We ran r2SCANh on 2H-YCuO2 (biaxial ε_∥ = -4.5%, (0001) plane) and found that its theoretical E_gap is 3.68 eV. When unstrained YCuO2 (phase not stated) is measured, the optical gap is 3.5 eV.
When PdNi7 (P-6m2) is calculated with HISS, the theoretical E_gap is 0.00 eV.
We ran HSE on KMnVF6 (No. 149) and found that its theoretical E_gap is 3.54 eV.
When ScInSe3 (No. 160) (same cell size and shape as YInSe3) is calculated with rev-vdW-DF2, the theoretical E_gap is 0.67 eV.
We ran LDA (VWN) on Na2LiCoH6 (No. 225) and found that its theoretical E_gap is 1.75 eV.
When C18H14N2S4 (No. 14) (biaxial ε_∥ = -1%, (100) plane) is calculated with DD-r2SCANH, the theoretical E_gap is 3.82 eV.
When Ni4V2Ge5 (No. 72) (ε = +2% along [100], all other strain components zero) is calculated with HSE, the theoretical E_gap is 0.00 eV.
We ran HSE on SnSeTe (No. 12) (same cell size and shape as PtSeTe) and found that its theoretical E_gap is 0.00 eV.
When Rb2LiAsF6 (No. 225) (-3.6% strain applied along the [001] axis) is calculated with HSE, the theoretical E_gap is 5.94 eV.
We ran DD-r2SCANH on C11H20P2O3 (No. 1) and found that its theoretical E_gap is 6.41 eV.
We ran r2SCAN50 on LaCmBr3Cl3 (No. 174) (+3% strain applied along the [11-20] axis) and found that its theoretical E_gap is 7.57 eV.
When Bi2Se2Te (No. 160) (biaxial ε_∥ = +2%, (0001) plane) is calculated with evGW0@r2SCAN, the theoretical E_gap is 0.62 eV. In the lab, unstrained Bi2Se2Te (alloy, R-3m) shows a band gap of 0.25 eV (ARPES at 10-80 K).
We ran HSE on Pb2ScTaO6 (Pmm2) (on the lattice of Pb2FeTaO6) and found that its theoretical E_gap is 3.58 eV.
When Ti5C4N (No. 71) (biaxial ε_∥ = +2.25%, (010) plane) is calculated with revTPSS, the theoretical E_gap is 0.00 eV.
We ran evGW@r2SCAN on Sn2SeTe (Pmn21) (+2.4% uniaxial strain along [100], other dimensions held) and found that its theoretical E_gap is 1.04 eV.
When PoAsBr (P3m1) is calculated with CAM-B3LYP, the theoretical E_gap is 2.49 eV.
We ran HSE on Al3N2As (No. 119) (biaxial ε_∥ = -1.5%, (001) plane) and found that its theoretical E_gap is 0.00 eV.
We ran r²SCAN on Pb3STeSe (No. 12) and found that its theoretical E_gap is 0.76 eV.
We ran GGA-PBEsol on Ni4Cu3Zn (No. 139) and found that its theoretical E_gap is 0.00 eV.
When V2GaC (P63/mmc) (+2.4% biaxial strain in the (10-10) plane) is calculated with HSEsol, the theoretical E_gap is 0.00 eV.
We ran r2SCANh on Y3ScGa4O12 (Pm) and found that its theoretical E_gap is 5.72 eV.
We ran r²SCAN on Ga2AlN2Sb (No. 44) and found that its theoretical E_gap is 0.00 eV.
We ran vdW-DF-C09 on Lu2Si2Se7 (No. 12) and found that its theoretical E_gap is 0.59 eV.
When Ba4Bi2S (No. 139) (at 3 GPa) is calculated with HSE, the theoretical E_gap is 1.02 eV.